| Compound | Space group | Case | Functional | Remark | Result | measured |
|---|---|---|---|---|---|---|
| gold gallium telluride (Au3GaTe4) | #121 | - | DFT-PBEsol | - | near-Fermi-level density of states (DOS, window half-width ≈ 0.4 eV) 0.472 states/eV per atom | - |
| intermetallic Nb2Ru4TiAl | #123 | 2/2 superlattice | DFT-PBEsol | doubtful: the average over energy may be far from the value at the Fermi level itself, and can even change the other way | near-Fermi-level density of states (DOS, window half-width ≈ 0.4 eV) 0.626 states/eV per atom | - |
| Hf2TeSe | Pmc21 | - | DFT-PBEsol | - | near-Fermi-level density of states (DOS, window half-width ≈ 0.4 eV) 0.352 states/eV per atom | - |
| ordered Y3Zn0.5Cd0.5N | #123 | 1/1 superlattice | r2SCAN-L | - | near-Fermi-level density of states (DOS, window half-width ≈ 0.4 eV) 0.929 states/eV per atom | - |
| intermetallic TaPd5 | #12 | - | WC | - | near-Fermi-level density of states (DOS, window half-width ≈ 0.4 eV) 0.568 states/eV per atom | - |
| HfNbS2Te2 | P3m1 | - | DFT (LDA) | - | near-Fermi-level density of states (DOS, window half-width ≈ 0.4 eV) 0.491 states/eV per atom | - |
| titanium niobium silicide (Ti3Nb3Si2) | #25 | 1/1 superlattice | TPSS | - | near-Fermi-level density of states (DOS, window half-width ≈ 0.4 eV) 0.886 states/eV per atom | - |
| intermetallic SrMgCoGa2 | #123 | - | DFT-PBEsol | - | near-Fermi-level density of states (DOS, window half-width ≈ 0.4 eV) 0.584 states/eV per atom; spin polarisation of the electronic states near the Fermi level 1.22 %; arithmetic mean of the Voigt and Reuss shear moduli 36.94 GPa; Hill-averaged Young's modulus 93.31 GPa; C11 187.1 GPa; C12 16.57 GPa | - |
| intermetallic Ta2RhCu5 | #38 | - | HSE03 | - | near-Fermi-level density of states (DOS, window half-width ≈ 0.4 eV) 0.592 states/eV per atom | - |
| intermetallic FePtNi | #187 | - | DFT-PBEsol | - | near-Fermi-level density of states (DOS, window half-width ≈ 0.4 eV) 0.892 states/eV per atom; spin polarisation of the electronic states near the Fermi level -38.55 %; maximum local spin moment 2.813 μB; magnetocrystalline anisotropy energy (positive for an easy axis) -1.587 meV/atom; K_MCA (> 0 for an easy axis) -20.40 MJ/m³; orbital magnetic moment of the most magnetic element 0.029 μB | - |
| rock-salt HfN | Fm-3m | - | SCAN | - | near-Fermi-level density of states (DOS, window half-width ≈ 0.4 eV) 0.287 states/eV per atom | - |
| CoPtNiSi3 | R3m | - | DFT (LDA) | - | near-Fermi-level density of states (DOS, window half-width ≈ 0.4 eV) 0.486 states/eV per atom | - |
| intermetallic Ca4Pt4AlCd | #47 | 1/1 superlattice | DFT-r2SCAN | - | near-Fermi-level density of states (DOS, window half-width ≈ 0.4 eV) 0.373 states/eV per atom | - |
| ordered BaAg2ZnSi0.5Ge0.5 | #31 | 2/2 superlattice | r2SCAN+SOC | - | near-Fermi-level density of states (DOS, window half-width ≈ 0.4 eV) 0.332 states/eV per atom | - |
| rutile-type cupric fluoride | #136 | - | TPSS | - | near-Fermi-level density of states (DOS, window half-width ≈ 0.4 eV) 0.399 states/eV per atom; spin polarisation of the electronic states near the Fermi level -94.00 %; maximum local spin moment 0.755 μB | CuF2 (monoclinic distorted rutile, P21/c): ordered moment = 0.75 μB (for Cu, neutron powder diffraction) |
| sodium nickel copper arsenide (Na2NiCuAs2) | #187 | - | DFT-PBEsol | - | near-Fermi-level density of states (DOS, window half-width ≈ 0.4 eV) 0.594 states/eV per atom; arithmetic mean of the Voigt and Reuss shear moduli 22.77 GPa; Hill-averaged Young's modulus 59.16 GPa; C11 139.1 GPa; C12 84.96 GPa; C13 17.63 GPa | - |
| intermetallic RuSn2 | #140 | - | AM05 | - | near-Fermi-level density of states (DOS, window half-width ≈ 0.4 eV) 0.688 states/eV per atom | - |
| cobalt nickel palladium silicide (Co2NiPdSi4) | #1 | 1/1 superlattice | DFT-PBEsol | - | near-Fermi-level density of states (DOS, window half-width ≈ 0.4 eV) 0.370 states/eV per atom | - |
| CoAu2Ni2 | I4mm | - | DFT-HSE06 | - | near-Fermi-level density of states (DOS, window half-width ≈ 0.4 eV) 0.242 states/eV per atom; spin polarisation of the electronic states near the Fermi level -22.43 %; maximum local spin moment 1.909 μB | - |
| CoGe | Pnma | - | DFT-r2SCAN | - | near-Fermi-level density of states (DOS, window half-width ≈ 0.4 eV) 0.751 states/eV per atom | - |
| intermetallic Y2NiRh | #59 | 2/2 superlattice | DFT-HSE06 | - | near-Fermi-level density of states (DOS, window half-width ≈ 0.4 eV) 0.386 states/eV per atom | - |
| WZr2SiGe | #10 | 4/4 superlattice | DFT-PBEsol | - | near-Fermi-level density of states (DOS, window half-width ≈ 0.4 eV) 0.366 states/eV per atom | - |
| ZrRhPdAg | Pmmm | - | DFT-PBEsol | - | near-Fermi-level density of states (DOS, window half-width ≈ 0.4 eV) 0.323 states/eV per atom | - |
| TaVSi4 | P4/mmm | 1 + 1 superlattice | LAK | - | near-Fermi-level density of states (DOS, window half-width ≈ 0.4 eV) 0.312 states/eV per atom | - |
| tin lead telluride (SnPbTe2) | #164 | 1/1 superlattice | DFT (LDA) | - | near-Fermi-level density of states (DOS, window half-width ≈ 0.4 eV) 0.190 states/eV per atom | - |
| zirconium copper phosphide (Zr2CuP2) | #194 | - | DFT-r2SCAN | - | near-Fermi-level density of states (DOS, window half-width ≈ 0.4 eV) 0.437 states/eV per atom | - |
| titanium monoselenide | #187 | - | TM | - | near-Fermi-level density of states (DOS, window half-width ≈ 0.4 eV) 0.333 states/eV per atom | - |
| intermetallic Ta2Co | #140 | - | LAK | - | near-Fermi-level density of states (DOS, window half-width ≈ 0.4 eV) 0.906 states/eV per atom | - |
| cobalt palladium platinum germanide (CoPdPt6Ge4) | #6 | - | MS-PBEl | - | near-Fermi-level density of states (DOS, window half-width ≈ 0.4 eV) 0.335 states/eV per atom | - |
| MoPt2 | Immm | - | WC | - | near-Fermi-level density of states (DOS, window half-width ≈ 0.4 eV) 0.601 states/eV per atom | - |
| TaIrRhZn | I-4m2 | - | DFT-r2SCAN | - | near-Fermi-level density of states (DOS, window half-width ≈ 0.4 eV) 0.283 states/eV per atom | - |
| ordered HfSnS3.5Te0.5 | #8 | - | SCAN+rVV10 | - | near-Fermi-level density of states (DOS, window half-width ≈ 0.4 eV) 0.103 states/eV per atom | - |